{"compound": "Sc4CdZnO8", "space_group": "F-43m", "method": "HSE", "lattice constant a [Å]": 8.869}
{"compound": "WRu2Pt", "space_group": "P4/mmm, #123", "method": "r²SCAN", "lattice constant a [Å]": 3.905, "lattice constant c [Å]": 3.784}
{"compound": "Sc5Fe2Cu", "space_group": "Fmmm, #69", "method": "r²SCAN", "lattice constant a [Å]": 9.493, "lattice constant b [Å]": 9.504, "lattice constant c [Å]": 13.24}
{"compound": "RbLi2F3", "space_group": "Immm, #71", "method": "HSE", "lattice constant a [Å]": 3.873, "lattice constant b [Å]": 3.880, "lattice constant c [Å]": 9.901, "density [g/cm³]": 3.490, "mean distance to the nearest neighbour [Å]": 2.079, "shortest distance between two atoms [Å]": 1.898}
{"compound": "TaPt3Se6Te2", "space_group": "P3m1, #156", "system": "substitutional vanadium on the Pt site (site 1 of 3), substituted fraction x = 1/9", "method": "r²SCAN+D3(BJ)", "lattice constant a [Å]": 3.739, "lattice constant c [Å]": 22.69, "mean distance from the doped site to its 6 nearest neighbours [Å]": 2.556, "change in volume per atom [%]": -1.224}
{"compound": "Sn2Ge9Si", "space_group": "P3m1, #156", "system": "substitutional Sb on the Sn site (Sb_Sn) (site 1 of 2), substituted fraction x = 1/8", "method": "r²SCAN", "lattice constant a [Å]": 4.128, "lattice constant c [Å]": 20.10, "mean distance from the doped site to its 4 nearest neighbours [Å]": 2.653, "change in volume per atom [%]": 0.541}
{"compound": "Sr2CuInO3S", "space_group": "P4/nmm, #129", "system": "substitutional Ba on the Sr site (Ba_Sr) (4-fold site), substituted fraction x = 1/8", "method": "r²SCAN", "lattice constant a [Å]": 4.109, "lattice constant c [Å]": 15.68, "mean distance from the doped site to its 4 nearest neighbours [Å]": 2.708, "change in volume per atom [%]": 1.502}
{"compound": "FePt2Cu", "space_group": "Pmmm, #47", "method": "GGA-PBEsol", "lattice constant a [Å]": 3.562, "lattice constant b [Å]": 3.869, "lattice constant c [Å]": 3.890}
{"compound": "Ti2CoAl", "space_group": "Cm", "system": "V substituting for Ti (3-fold site), 1 in 18", "method": "GGA-PBEsol", "lattice constant a [Å]": 4.922, "lattice constant b [Å]": 2.837, "lattice constant c [Å]": 8.454, "mean distance from the doped site to its 3 nearest neighbours [Å]": 2.448, "change in volume per atom [%]": -0.621}
{"compound": "YAlO3", "space_group": "Pnma", "system": "Ba substituting for Y, 1 in 8", "method": "r²SCAN", "lattice constant a [Å]": 5.334, "lattice constant b [Å]": 7.432, "lattice constant c [Å]": 5.239, "mean distance from the doped site to its 8 nearest neighbours [Å]": 2.614, "change in volume per atom [%]": 2.027}
{"compound": "RbC2O2", "space_group": "P-1, #2", "system": "substitutional Si on the C site (Si_C), substituted fraction x = 1/12", "method": "r²SCAN", "lattice constant a [Å]": 4.167, "lattice constant b [Å]": 7.029, "lattice constant c [Å]": 6.763, "mean distance from the doped site to its nearest neighbour [Å]": 1.556, "change in volume per atom [%]": 6.218}
{"compound": "NbWS2Te2", "system": "substitutional P on the S site (P_S) (next to 2 Nb and 1 W) in a sheet, substituted fraction x = 1/12", "method": "r²SCAN", "lattice constant a [Å]": 3.439, "lattice constant b [Å]": 5.917, "height between the outermost atoms [Å]": 3.969, "change in area per atom [%]": 0.330}
{"compound": "Ba2Sc2O5", "space_group": "C2/c", "system": "N substituting for O (site 2 of 4), 1 in 20", "method": "HSE", "lattice constant a [Å]": 9.492, "lattice constant b [Å]": 8.364, "lattice constant c [Å]": 8.089, "mean distance from the doped site to its 2 nearest neighbours [Å]": 2.178, "change in volume per atom [%]": 0.802}
{"compound": "BeHg3Te4", "space_group": "I-42m, #121", "method": "r²SCAN", "lattice constant a [Å]": 6.350, "lattice constant c [Å]": 12.59}
{"compound": "L12 NbRu3", "system": "substitutional Ni on the Ru site (Ni_Ru), substituted fraction x = 1/24", "method": "r²SCAN", "lattice constant a [Å]": 3.863, "mean distance from the doped site to its 12 nearest neighbours [Å]": 2.714, "change in volume per atom [%]": -0.640}
{"compound": "NiCo2S4", "space_group": "I41/amd", "system": "Fe substituting for Ni, 1 in 4", "method": "r²SCAN", "lattice constant a [Å]": 6.574, "lattice constant c [Å]": 9.280, "mean distance from the doped site to its 4 nearest neighbours [Å]": 2.120, "change in volume per atom [%]": -0.093}
{"compound": "IrPtSi", "space_group": "F-43m", "system": "Bi substituting for Si, 1 in 8", "method": "r²SCAN", "lattice constant a [Å]": 5.720, "mean distance from the doped site to its 8 nearest neighbours [Å]": 2.629, "change in volume per atom [%]": 4.454}
{"compound": "hexagonal WO3", "space_group": "P63/mcm, #193", "lab value": "a = 7.324, c = 7.663 Å (powder X-ray diffraction)", "method": "r²SCAN", "lattice constant a [Å]": 7.451, "lattice constant c [Å]": 7.498}
{"compound": "Ta3Mo", "space_group": "Imma, #74", "method": "r²SCAN", "lattice constant a [Å]": 3.258, "lattice constant b [Å]": 4.592, "lattice constant c [Å]": 18.57, "density [g/cm³]": 15.28, "mean distance to the nearest neighbour [Å]": 2.796, "shortest distance between two atoms [Å]": 2.743}
{"compound": "In7NP3As3", "space_group": "Imm2, #44", "method": "r²SCAN", "lattice constant a [Å]": 4.157, "lattice constant b [Å]": 4.158, "lattice constant c [Å]": 40.65}
{"compound": "PdCu4Sb", "space_group": "F-43m", "method": "r²SCAN", "lattice constant a [Å]": 6.916}
{"compound": "Ca8Ga2Si", "space_group": "C2/m", "method": "r²SCAN", "lattice constant a [Å]": 18.53, "lattice constant b [Å]": 5.237, "lattice constant c [Å]": 7.289, "density [g/cm³]": 2.432, "mean distance to the nearest neighbour [Å]": 3.088, "β of the conventional cell [°]": 109.5}
{"compound": "UNi4Zn", "space_group": "F-43m, #216", "lab value": "a = 6.813 Å (powder, X-ray diffraction)", "method": "GGA-PBEsol", "lattice constant a [Å]": 6.764}
{"compound": "CeSF", "space_group": "P4/nmm, #129", "lab value": "a = 3.992, c = 6.947 Å (diffraction), density 5.62 g/cm³ (tetragonal PbFCl type, 298 K, directly measured, not X-ray)", "method": "GGA-PBEsol", "lattice constant a [Å]": 3.886, "lattice constant c [Å]": 6.899, "density [g/cm³]": 6.093, "mean distance to the nearest neighbour [Å]": 2.636, "shortest distance between two atoms [Å]": 2.530}